DFT results

compound & symmetry & case & functional & cell volume per atom [A^3/atom] & measured \\
\hline
CdSn$_5$S$_6$ & No. 35 & - & DFT-LDA & 23.2 & - \\
HfSn3O8 & P-4m2 & - & GGA-PBE & 11.8 & - \\
VWSb$_2$ & No. 164 & - & GGA-PBE & 21.4 & - \\
CdZn$_5$S$_4$Se$_2$ & No. 156 & ε_[1-100] = +1.6%, uniaxial & GGA-PBE & 22.4 & - \\
PbSnSTe & R3m & +2.4% biaxial strain in the (0001) plane & GGA-PBEsol & 28.8 & - \\
Hf$_2$ZrTiO$_8$ & No. 160 & at p = 8 GPa & r2SCAN+D3(BJ)-ATM & 10.1 & - \\
TaSi & No. 62 & - & GGA-PBEsol & 15.1 & - \\
silicon carbide & No. 187 & - & RPBE & 9.4 & SiC (R3m): volume = 10.33 Å³/atom (diffraction) \\
HZO & No. 7 & (010) in-plane biaxial strain of +1.5% & MACE-MPA-0 (machine-learned potential) & 11.8 & - \\
TaAl5 & P-3m1 & - & PET-MAD-S 1.6 (machine-learned potential) & 16.4 & - \\
germanium & - & - & GFN1-xTB (tight binding) & 24.4 & volume = 22.63 Å³/atom (diffraction) \\
PbSi$_2$Ge$_3$ & No. 119 & Imm2 ordering & GGA-PBE & 25.3 & - \\
SrCo$_4$C & No. 62 & - & GGA-PBE & 13.1 & - \\
CoNi$_4$Si$_{10}$ & No. 139 & (001) in-plane biaxial strain of -0.5% & GFN1-xTB (tight binding) & 14.7 & - \\
LaAl$_2$Ge$_2$ & No. 164 & - & SevenNet-l3i5 (machine-learned potential) & 22.8 & volume = 22.43 Å³/atom (diffraction) \\
WMo3S7Se & P3m1 & - & PET-MAD-S 1.6+D3(BJ) (machine-learned potential) & 18.1 & - \\